compound	symmetry	case	theory	remark	result	lab value
ZrTiO₄	#109	at 12 GPa	PBEsol	without LO-TO splitting	top zone-centre optical mode 848 cm-1	ZrTiO4 (alloy, Pbcn) at ambient pressure: highest zone-centre phonon = 799 cm⁻¹ (Raman spectroscopy)
Zr₂PdAg₃Al₂	#156	-	MACE-MPA-0 (machine-learned potential)	-	Hill shear modulus 47.79 GPa; aggregate Young's modulus Y (VRH) 125.7 GPa; C11 177.4 GPa; C12 97.97 GPa; C13 63.13 GPa; C33 216.7 GPa	-
Ca4As2ClI	R-3m	-	PET-OMat-S+D3(BJ) (machine-learned potential)	-	ΔEf -1.67 eV atom⁻¹	-
Ga₄Al₂As₃Bi₃	#156	-	SG4	-	Hill shear modulus 23.84 GPa; aggregate Young's modulus Y (VRH) 62.21 GPa; C11 86.85 GPa; C12 41.09 GPa; C13 30.83 GPa; C33 99.08 GPa	-
Fe₃GaCd₂	#123	-	HSE06	doubtful: the cells may differ in a second way, such as a distortion that only some of them made, so their differences needn't come from the stated change	largest single-site spin moment (m_max) 3.215 μB	-
FeMnNi₃	#63	at 5 GPa	PBEsol+DMFT	-	largest paramagnetic-state d-shell local moment at long times 3.453 μB; largest instantaneous d-shell magnetic moment 3.629 μB	-
PNO2F6	C2/m	+1% biaxial strain in the (001) plane	BLYP+D3(BJ)	doubtful	hole effective mass (harmonic mean over directions) 7.518 mₑ	-
InGeP	#160	-	LDA	-	electronic density of states near the Fermi level (within about 0.2 eV) 0.298 states/eV per atom; mean Fermi speed 8.342 10⁵ m/s	-
HfPd₂In	#123	+1.6% biaxial strain in the (001) plane, other dimensions held	r2SCAN+SOC	-	electronic density of states near the Fermi level (within about 0.2 eV) 0.477 states/eV per atom; mean Fermi speed 4.178 10⁵ m/s; strain energy 8.543 meV per atom; ⟨σ∥⟩ (tension positive) 4.518 GPa	-
Hf₂TaSe₆	#12	-	rev-vdW-DF2	-	average of the 6 shortest interatomic distances from the Ta site 2.618 Å	-
LaPdCuZn	R3m	-1.5% biaxial strain in the (0001) plane	r2SCAN+rVV10	-	electronic density of states near the Fermi level (within about 0.2 eV) 0.581 states/eV per atom; mean Fermi speed 5.167 10⁵ m/s; strain energy 3.805 meV per atom; ⟨σ∥⟩ (tension positive) -2.047 GPa	-
InSH	P-6m2	on the lattice of ScSH	r2SCAN	-	θD^el 256.7 K	-
EuCu2Al3	P6/mmm	-	PBEsol	-	spin polarisation near the Fermi level 76.80 %; largest single-site spin moment (m_max) 6.658 μB	-
Mn₂GeSn	#123	-	PBEsol+SOC	not the ground state	net spin moment 0.84 μ_B/atom	-
Nb₆Cu₇	#166	-	HSE06	-	cell volume per atom 14.6 Å³/atom	-
Cs₂GeClBr₃	#71	-3% biaxial strain in the (001) plane, other dimensions held	PBEsol	-	hole effective mass (harmonic mean over directions) 0.112 mₑ; strain energy 12.15 meV per atom; ⟨σ∥⟩ (tension positive) -1.911 GPa	-
C₈H₂₈F₁₀N₄O₂Ti₂	#14	at 2.5 GPa	MACE-MPA-0 (machine-learned potential)	not the ground state; without LO-TO splitting	top zone-centre optical mode 3492 cm-1	-
CaO	#221	-	mTASK	-	effective mass of electrons 0.59 mₑ	CaO (phase not stated): electron mass = 0.5 m_e (700 K, Hall mobility)
MnRhNiAl	#47	-	PBEsol+SOC	-	net spin moment 1.10 μ_B/atom	-
CaB6	Pm-3m	-	r2SCAN	-	K0 155 GPa	bulk modulus = 170 GPa (powder, synchrotron XRD in a diamond anvil cell at room temperature)
CsRbNa₂Cd₂O₄	#5	+2.4% biaxial strain in the (001) plane, other dimensions held	PBEsol	-	hole effective mass (harmonic mean over directions) 1.217 mₑ; strain energy 6.474 meV per atom; ⟨σ∥⟩ (tension positive) 2.368 GPa	-
Ta₂PdS₆	#12	+1% biaxial strain in the (100) plane	r2SCAN+D3(BJ)	-	maximum first-shell S–neighbour separation r_max 2.604 Å; out-of-plane strain normal to (100) -0.546 %	-
BaZnO₂	#152	-1% uniaxial strain along [0001]	r2SCANh	-	calculated smallest valence-to-conduction band gap at the same k-point 3.754 eV	-
Fr2AsOF5	I4mm	at 6 GPa	r2SCAN+D3(BJ)	-	cell volume per atom 17.7 Å³/atom	-